SnGe8Pb3 [Pmm2]; r2SCAN (remark: without LO-TO splitting); maximum zone-center phonon frequency (no LO-TO splitting): 254 cm-1
WPt4Al3 [P4/mmm]; PBEsol (remark: without LO-TO splitting); maximum zone-center phonon frequency (no LO-TO splitting): 353 cm-1
BeAg2I3Br [Cm]; PBEsol (remark: without LO-TO splitting); maximum zone-center phonon frequency (no LO-TO splitting): 479 cm-1
AuHg2GaS4 [I-42m]; PET-OMat-S (machine-learned potential) (remark: without LO-TO splitting); maximum zone-center phonon frequency (no LO-TO splitting): 302 cm-1
CuPdIn [C2/m]; PBEsol (remark: without LO-TO splitting); maximum zone-center phonon frequency (no LO-TO splitting): 198 cm-1
Ti2Si3 [Fdd2]; PET-OMAD-S (machine-learned potential) (remark: without LO-TO splitting); maximum zone-center phonon frequency (no LO-TO splitting): 428 cm-1
CsCO3 [R-3c]; SevenNet-0 (machine-learned potential) (remark: without LO-TO splitting); maximum zone-center phonon frequency (no LO-TO splitting): 1351 cm-1
AgAuCuVTe4 [P222]; PBEsol (remark: without LO-TO splitting); maximum zone-center phonon frequency (no LO-TO splitting): 267 cm-1
MgH4O2Br2 [C2/m]; r2SCAN (remark: without LO-TO splitting); maximum zone-center phonon frequency (no LO-TO splitting): 3602 cm-1
Pb3C2Ge [Imm2]; PBEsol (remark: without LO-TO splitting); maximum zone-center phonon frequency (no LO-TO splitting): 475 cm-1
CdO [Fm-3m], -2.25% biaxial strain in the (110) plane; PBEsol (remark: without LO-TO splitting); maximum zone-center phonon frequency (no LO-TO splitting): 316 cm-1; vs experimental value: unstrained CdO (rocksalt, Fm-3m): highest zone-centre phonon = 262 cm⁻¹ (infrared measurements)
Ta2MoSe4Te2 [P3m1], -3.6% uniaxial strain along [11-20]; rVV10 (remark: without LO-TO splitting); maximum zone-center phonon frequency (no LO-TO splitting): 271 cm-1
W3MoSe8 [P-6m2], (0001) plane strained biaxially by -2.4%; r2SCAN+rVV10 (remark: without LO-TO splitting); maximum zone-center phonon frequency (no LO-TO splitting): 361 cm-1
CsCuSe [Cmcm]; optPBE-vdW (remark: without LO-TO splitting); maximum zone-center phonon frequency (no LO-TO splitting): 310 cm-1
Si2GeSn [Cm], -1.5% axial strain along [010] at fixed cross-section; PET-OMAD-S (machine-learned potential) (remark: without LO-TO splitting); maximum zone-center phonon frequency (no LO-TO splitting): 437 cm-1
WMoRhCu [Pmmm], on the lattice of WMoRhPt; HSE06 (remark: without LO-TO splitting); maximum zone-center phonon frequency (no LO-TO splitting): 211 cm-1
SrGa4O7 [C2/c], -0.8% uniaxial strain along [001]; MACE-MPA-0+D3(BJ) (machine-learned potential) (remark: without LO-TO splitting); maximum zone-center phonon frequency (no LO-TO splitting): 767 cm-1
Ge3Si7 [Imm2], +1% axial strain along [010] at fixed cross-section; SevenNet-l3i5 (machine-learned potential) (remark: without LO-TO splitting); maximum zone-center phonon frequency (no LO-TO splitting): 439 cm-1; vs experimental value: Ge3Si7 (alloy, Fd-3m): highest zone-centre phonon = 499 cm⁻¹ (film, Raman)
famatinite-type Cu3AsSe4, +1.6% axial strain along [001] at fixed cross-section; PBEsol (remark: without LO-TO splitting); maximum zone-center phonon frequency (no LO-TO splitting): 218 cm-1
BaPdHgIn [R3m]; PBEsol (remark: without LO-TO splitting); maximum zone-center phonon frequency (no LO-TO splitting): 143 cm-1
TiIr [Cmmm], +1.5% biaxial (001) strain at constant perpendicular cell length; PBEsol (remark: without LO-TO splitting); maximum zone-center phonon frequency (no LO-TO splitting): 286 cm-1
FrRbAg2Te2 [P-3m1], at the lattice parameters of FrKAg2Te2; PBEsol (remark: without LO-TO splitting); maximum zone-center phonon frequency (no LO-TO splitting): 144 cm-1
Cd2SSe [I-42d]; LDA (remark: without LO-TO splitting); maximum zone-center phonon frequency (no LO-TO splitting): 285 cm-1
Sn3TeSe5 [R3], (0001) plane strained biaxially by +1.5%; optPBE-vdW (remark: without LO-TO splitting); maximum zone-center phonon frequency (no LO-TO splitting): 214 cm-1
Ru2Ni [I4/mmm]; PET-OMat-S (machine-learned potential) (remark: without LO-TO splitting); maximum zone-center phonon frequency (no LO-TO splitting): 245 cm-1
ZnTe [P6_422], (11-20) plane strained biaxially by +2.4%; HSE06 (remark: without LO-TO splitting); maximum zone-center phonon frequency (no LO-TO splitting): 182 cm-1; vs experimental value: unstrained ZnTe (zinc blende, F-43m): highest zone-centre phonon = 177 cm⁻¹ (single crystal, 300 K, off-resonance Raman)
V2Pd [Fd-3m]; PET-OMat-S (machine-learned potential) (remark: without LO-TO splitting); maximum zone-center phonon frequency (no LO-TO splitting): 348 cm-1
SrTiF6 [R-3]; r2SCAN (remark: without LO-TO splitting); maximum zone-center phonon frequency (no LO-TO splitting): 642 cm-1
Sr3V2O8 [R-3m], -3.6% biaxial strain in the (0001) plane; PBEsol (remark: without LO-TO splitting); maximum zone-center phonon frequency (no LO-TO splitting): 906 cm-1
LiAuGe2 [P-6m2]; LDA (remark: without LO-TO splitting); maximum zone-center phonon frequency (no LO-TO splitting): 396 cm-1
LiVF6 [Fm-3m]; HSE06 (remark: without LO-TO splitting); maximum zone-center phonon frequency (no LO-TO splitting): 712 cm-1
NbIr7 [Fm-3m]; PBEsol (remark: without LO-TO splitting); maximum zone-center phonon frequency (no LO-TO splitting): 200 cm-1